Calculated properties

compound  space group  experimental value  method  V/N [Å^3/atom]
Sr2Pd2In  C2/c, No. 15  volume = 25.54 Å³/atom (diffraction)  r2SCAN  25.7
Hg3Br5Cl  Cmc21  -  r2SCAN+rVV10  30.9
Ra2LaOsO6  Fm-3m  -  PBE0  16.1
FeTiF6  P-1, No. 2  -  r2SCAN+U  13.5
Cs2CuO3  Cmcm  -  r2SCAN+rVV10  21.5
Ge4AsTe5  Imm2, No. 44  -  r2SCAN+rVV10  26.6
NaCuF3  Pbam, No. 55  -  r2SCAN  12.0
PrAg4Zn  F-43m, No. 216  -  r2SCAN  20.1